Simulation summary

formula, symmetry, system, theory, result, experiment
ScAgZnAl, F-43m, on the lattice of ScCuZnAl, HSE, incompressibility 141 GPa, -
tetragonal Ag₂CoY₃, P4/mmm, -, MACE-MPA-0 (machine-learned potential), cell volume per atom 23 A^3/atom, -
triclinic AlGa₃La₄O₁₂, P1̄, -, GGA-PBEsol, calculated band-gap energy 4.1 eV, -
cubic Mn₂₃Si₆, Fm3̄m, pressure: 1.5 GPa, GGA-PBEsol, incompressibility 203 GPa, -
HgSe, P63/mmc, -, vdW-DF3-opt1, formation energy 0.0 eV atom⁻¹, "HgSe (α, F-43m): formation enthalpy -57.011 kJ/mol (298 K)"
Sr2Ag2SeTeF2, Cm, -, r²SCANh, calculated band-gap energy 2.2 eV, -
C11H8BrN3O, P-1, -, rVV10, cell volume per atom 10 A^3/atom, "volume 11.07 Å³/atom (298 K, diffraction)"
KAgC2N2, R-3m, -2% uniaxial strain along [1-100], GGA-PBEsol, a 4.125 Å; unit cell dimension c 27.97 Å; density ρ 2.373 g/cm^3; mean nearest-neighbour (NN) spacing 1.586 Å; smallest first-neighbour distance of silver 2.008 Å; largest Ag–ligand distance in the first coordination shell 2.008 Å, unstrained KAgC2N2 (P-31c): density 2.36 g/cm³